MgSnSTe [R3m] by DFT-LDA => unit-cell edge length a 4.059 angstrom, unit-cell edge length c 20.21 angstrom
W3MoN4 [P-6m2], C substitutional on N (C(N)) (next to 6 W), substitution level 1/12 by r2SCAN meta-GGA => unit-cell edge length a 5.741 angstrom, unit-cell edge length c 2.869 angstrom, avg. dopant–NN distance (6 neighbors) 2.186 angstrom, relative change in volume per atom 0.060 %
NiCuSb2 [P-3m1], Al substituting for Ni, 16.7% Al by r2SCAN meta-GGA => unit-cell edge length a 4.114 angstrom, unit-cell edge length c 5.125 angstrom, avg. dopant–NN distance (8 neighbors) 2.725 angstrom, relative change in volume per atom 2.817 %
PdNi3Si4 [Pm] by DFT (PBEsol) => unit-cell edge length a 5.220 angstrom, unit-cell edge length b 3.380 angstrom, unit-cell edge length c 5.674 angstrom
TaMoSe4 [P-6m2], I substituting for Se (next to 3 Mo), 1 in 16 by PBE+D3(BJ) => unit-cell edge length a 3.364 angstrom, unit-cell edge length c 12.63 angstrom, avg. dopant–NN distance (3 neighbors) 2.737 angstrom, relative change in volume per atom 0.455 %
TiSiC2 [Cm], As substitutional on C (As(C)) (site 3 of 10), substitution level 1/20 by r2SCAN meta-GGA => unit-cell edge length a 26.96 angstrom, unit-cell edge length b 3.215 angstrom, unit-cell edge length c 5.597 angstrom, avg. dopant–NN distance (4 neighbors) 2.309 angstrom, relative change in volume per atom 3.355 %
monoclinic InSe [C2/m] by PBE+D3(BJ) => unit-cell edge length a 11.89 angstrom, unit-cell edge length b 4.140 angstrom, unit-cell edge length c 4.504 angstrom, mass per unit volume 6.211 g/cc, average nearest-neighbor distance 2.689 angstrom, lattice parameter β (conventional cell) 110.8 deg [measured: InSe (phase not stated): density 5.55 g/cm³]
molybdenum mononitride (MoN) [P63/mmc], O substitutional on N (O(N)), substitution level 1/16 by DFT (PBEsol) => unit-cell edge length a 2.833 angstrom, unit-cell edge length c 11.33 angstrom, avg. dopant–NN distance (6 neighbors) 2.212 angstrom, relative change in volume per atom 0.329 %
LiAg3O2 [Ibam] by DFT (PBE) => unit-cell edge length a 6.065 angstrom, unit-cell edge length b 10.01 angstrom, unit-cell edge length c 5.733 angstrom, mass per unit volume 6.922 g/cc, average nearest-neighbor distance 2.098 angstrom, average distance between Li and its 4 nearest neighbours 2.051 angstrom [measured: a = 5.974, b = 9.945, c = 5.694 Å (diffraction, on the paper's own axes), density 7.04 g/cm³]
SnSiGe2 [Pm] by DFT (PBE) => unit-cell edge length a 7.241 angstrom, unit-cell edge length b 4.177 angstrom, unit-cell edge length c 10.24 angstrom
PtSSe [P2/m], Sb substituting for Se, 25% Sb by PBE+D3(BJ) => unit-cell edge length a 4.872 angstrom, unit-cell edge length b 3.689 angstrom, unit-cell edge length c 6.387 angstrom, avg. dopant–NN distance (3 neighbors) 2.656 angstrom, relative change in volume per atom 2.560 %
SiGe [Imm2], Bi substitutional on Ge (Bi(Ge)), -1.2% biaxial strain in the (110) plane, 1/16 doping by DFT (PBE) => unit-cell edge length a 3.921 angstrom, unit-cell edge length b 4.057 angstrom, unit-cell edge length c 5.545 angstrom, avg. dopant–NN distance (4 neighbors) 2.662 angstrom, relative change in volume per atom 1.671 %